{"compound": "BiCuPdSe₃", "space_group": "P2₁2₁2₁, orthorhombic", "method": "DFT (r2SCAN)", "ΔEf [eV atom⁻¹]": -0.4}
{"compound": "ZnMoO₄ (zinc molybdate)", "space_group": "P1̄, triclinic", "method": "DFT (r2SCAN)", "remark": "without LO-TO splitting", "maximum zone-center phonon frequency (no LO-TO splitting) [cm-1]": 996, "measured": "ZnMoO4 (P2/c): highest zone-centre phonon = 878 cm⁻¹ (powder, FT-Raman)"}
{"compound": "C₆H₈N₄S", "space_group": "C2/c, monoclinic", "system": "(201̄) slab", "method": "r2SCAN+rVV10", "surface formation energy [J m⁻²]": 0.2}
{"compound": "Ag₂HgSiTe₂S₂", "space_group": "C2, monoclinic", "method": "r2SCAN with spin-orbit coupling", "r2SCAN+SOC band gap [eV]": 0.69}
{"compound": "Zn₂TeSe", "space_group": "R3m, rhombohedral", "method": "DFT (r2SCAN)", "shear modulus [GPa]": 27, "elastic modulus (E) [GPa]": 70}
{"compound": "Mg3In2Se6", "space_group": "R3", "system": "neutral Mg vacancy, Mg-rich", "method": "r2SCAN+rVV10", "E_form [eV]": 4.2}
{"compound": "Ag24SbO4(PO4)7", "space_group": "I23", "method": "r2SCANh", "ΔEf [eV atom⁻¹]": -1.2}
{"compound": "AgVN₂", "space_group": "I4̄2d, tetragonal", "method": "hybrid DFT (HSE06)", "calculated direct gap Eg^dir [eV]": 1.81}